Simulation summary

formula  space group  lab value  method  cell volume per atom [Å³/atom]
Na2O  Pnma  Na2O (Fm-3m): volume = 14.25 Å³/atom (diffraction)  GGA-PBE  14